scheelite-type YVO4 [I41/a] / DD-RSH-CAM with spin-orbit coupling / calculated band-gap energy: 5.71 eV; vs experiment: YVO4 (zircon, I41/amd): band gap 3.8 eV (single crystal, optical absorption and reflectance)
Pt4AuZn [Cmmm] / r²SCAN / calculated band-gap energy: 0.00 eV